{"formula": "ordered CaSn0.5Ge0.5Te2", "sg": "P2/m", "xc": "r2SCAN", "harmonic average of the effective mass of holes over crystal directions [m_e]": 0.329}
{"formula": "CdNa2Cl2Br2", "sg": "I4/mmm", "xc": "SOGGA", "harmonic average of the effective mass of holes over crystal directions [m_e]": 1.461}
{"formula": "SnSr2O2Se2", "sg": "C2/m", "xc": "mTASK", "harmonic average of the effective mass of holes over crystal directions [m_e]": 0.936}
{"formula": "Cs2TeN2", "sg": "R-3m", "xc": "PBEsol", "harmonic average of the effective mass of holes over crystal directions [m_e]": 1.354, "Hill shear modulus [GPa]": 6.70, "VRH-averaged elastic modulus E [GPa]": 16.97, "elastic tensor component C11 [GPa]": 19.24, "elastic tensor component C12 [GPa]": 9.33}
{"formula": "KTlS2", "sg": "P-6m2", "xc": "PBEsol", "harmonic average of the effective mass of holes over crystal directions [m_e]": 1.245, "Hill shear modulus [GPa]": 8.69, "VRH-averaged elastic modulus E [GPa]": 23.10, "elastic tensor component C11 [GPa]": 45.86, "elastic tensor component C12 [GPa]": 35.61}
{"formula": "CuLi2AsS4", "sg": "I-42m", "xc": "HISS", "remark": "doubtful", "harmonic average of the effective mass of holes over crystal directions [m_e]": 1.677}
{"formula": "AlKGe", "sg": "P-6m2", "xc": "PBEsol", "remark": "doubtful: the gap is so narrow that the bands may be inverted", "harmonic average of the effective mass of holes over crystal directions [m_e]": 0.432}
{"formula": "Bi3SbTe4I4", "sg": "P3m1", "xc": "rVV10", "harmonic average of the effective mass of holes over crystal directions [m_e]": 0.636, "Hill shear modulus [GPa]": 12.65, "VRH-averaged elastic modulus E [GPa]": 32.34, "elastic tensor component C11 [GPa]": 49.06, "elastic tensor component C12 [GPa]": 15.02, "elastic tensor component C13 [GPa]": 15.58}
{"formula": "AlZnPS", "sg": "R3m", "xc": "LAK", "harmonic average of the effective mass of holes over crystal directions [m_e]": 0.415}
{"formula": "MgGePN", "sg": "I212121", "xc": "HLE17", "harmonic average of the effective mass of holes over crystal directions [m_e]": 0.525}
{"formula": "MgNaBO3", "sg": "P-1", "xc": "mTASK", "remark": "doubtful", "harmonic average of the effective mass of holes over crystal directions [m_e]": 4.630}
{"formula": "BiCrO3", "sg": "R-3c", "xc": "SCAN+rVV10", "remark": "not the ground state", "harmonic average of the effective mass of holes over crystal directions [m_e]": 1.593, "maximum spin magnetic moment on a single atom [μB]": 2.778, "experiment": "BiCrO3 (C2/c): ordered moment 2.55 μB (for Cr, by neutron diffraction)"}
{"formula": "Cd3HgS3Se", "sg": "R3m", "xc": "PBEsol", "harmonic average of the effective mass of holes over crystal directions [m_e]": 0.147, "Hill shear modulus [GPa]": 16.55, "VRH-averaged elastic modulus E [GPa]": 45.39, "elastic tensor component C11 [GPa]": 86.17, "elastic tensor component C12 [GPa]": 47.54}
{"formula": "Zn2Pb3Se2Te3", "sg": "Cm", "xc": "rev-vdW-DF2", "harmonic average of the effective mass of holes over crystal directions [m_e]": 0.530}
{"formula": "SnCdNa2Se2S2", "sg": "C2", "xc": "LDA", "harmonic average of the effective mass of holes over crystal directions [m_e]": 0.528}
{"formula": "In4S4TeSe", "sg": "Imm2", "xc": "PBEsol", "remark": "doubtful", "harmonic average of the effective mass of holes over crystal directions [m_e]": 2.954}
{"formula": "Al2NP", "sg": "Pmc21", "xc": "WC", "harmonic average of the effective mass of holes over crystal directions [m_e]": 0.450}
{"formula": "BiIr4Sb3P4", "sg": "P1", "xc": "r2SCAN", "remark": "doubtful", "harmonic average of the effective mass of holes over crystal directions [m_e]": 0.246}
{"formula": "Sr2CaSbBr2Cl", "sg": "P4/mmm", "xc": "PBEsol", "harmonic average of the effective mass of holes over crystal directions [m_e]": 0.301, "Hill shear modulus [GPa]": 18.85, "VRH-averaged elastic modulus E [GPa]": 46.87, "elastic tensor component C11 [GPa]": 71.67, "elastic tensor component C12 [GPa]": 7.82, "elastic tensor component C13 [GPa]": 8.25}
{"formula": "TlRbI2", "sg": "R3m", "xc": "PBEsol", "harmonic average of the effective mass of holes over crystal directions [m_e]": 1.647, "Hill shear modulus [GPa]": 5.45, "VRH-averaged elastic modulus E [GPa]": 14.47, "elastic tensor component C11 [GPa]": 17.92, "elastic tensor component C12 [GPa]": 10.57}
{"formula": "Tl2ZnCl2", "sg": "I4/mmm", "xc": "r2SCAN", "remark": "doubtful", "harmonic average of the effective mass of holes over crystal directions [m_e]": 0.780}
{"formula": "BaCdOPo", "sg": "P63mc", "xc": "AM05", "harmonic average of the effective mass of holes over crystal directions [m_e]": 0.198}
{"formula": "SnAlO3", "sg": "P-31m", "xc": "PBEsol", "harmonic average of the effective mass of holes over crystal directions [m_e]": 0.481, "Hill shear modulus [GPa]": 46.20, "VRH-averaged elastic modulus E [GPa]": 121.4, "elastic tensor component C11 [GPa]": 235.7, "elastic tensor component C12 [GPa]": 78.17}
{"formula": "As2SiO5", "sg": "Cmc21", "xc": "r2SCAN", "harmonic average of the effective mass of holes over crystal directions [m_e]": 3.929}